Na6MnSe4 (P63mc): calculated and measured properties

Volume
- calculated, r2SCAN+rVV10: 24.37 Å³/atom
- expt.: 25.35 Å³/atom (diffraction)